| formula | symmetry | case | theory | remark | bulk modulus [GPa] | measured |
|---|---|---|---|---|---|---|
| SO2 | P43212 | - | DFT-PBEsol | - | 4 | - |
| TiSi₃O₈ | #10 | - | MACE-MPA-0+D3(BJ) (machine-learned potential) | - | 274 | - |
| Ti₂W₅ intermetallic | #69 | - | PET-OMAD-S (machine-learned potential) | - | 226 | - |
| PbBi intermetallic | #123 | - | SevenNet-0 (machine-learned potential) | - | 45 | - |
| α-Sn | Fd-3m | - | PET-OMAD-S (machine-learned potential) | - | 42 | bulk modulus = 43 GPa (diamond cubic (alpha)) |
| Li2TaVO6 | R-3 | - | DFT-PBE | - | 149 | - |
| indium gallium aluminum antimonide (InGaAl₂Sb₄) | #115 | - | DFT-PBE | - | 45 | - |
| potassium lithium bismuth oxide (KLiBi₂O₆) | #146 | - | MACE-MPA-0 (machine-learned potential) | - | 63 | - |
| hcp Ni | - | - | DFT-PBEsol | - | 226 | Ni (Fm-3m): bulk modulus = 186 GPa (isothermal) |
| platinum cobalt silicide (PtCoSi₂) | #11 | - | SevenNet-l3i5 (machine-learned potential) | - | 177 | - |
| ordered Ge₀.₅Si₀.₅S₂ | #82 | - | SevenNet-l3i5 (machine-learned potential) | - | 20 | - |
| HfTe2 | P-3m1 | - | PBE+D3(BJ) | - | 33 | - |
| zinc-blende CuCl | #216 | initial structure: zinc blende | RPBE | - | 38 | bulk modulus = 39.3 GPa (sphalerite) |
| NaBiO3 | R3c | - | DFT-PBEsol | - | 100 | - |
| HfCuAl intermetallic | #216 | - | DFT-PBEsol | doubtful | 140 | - |
| cubic SrTiO3 | Pm-3m | - | DFT (LDA) | - | 201 | bulk modulus = 174.1 GPa (perovskite, cubic, 298 K, adiabatic, from single-crystal elastic constants, ultrasonic pulse) |